DFT results

Q: What does PBE+U give for cubic V6NbBa4O16 [I-43m]?
A: The atomic volume is 20 Å3/atom.

In the lab, LiCl (Fm-3m) shows a volume of 17.00 Å³/atom (diffraction).
Q: What does GGA-PBEsol give for rock-salt LiCl [Fm-3m]?
A: The atomic volume is 16 Å3/atom.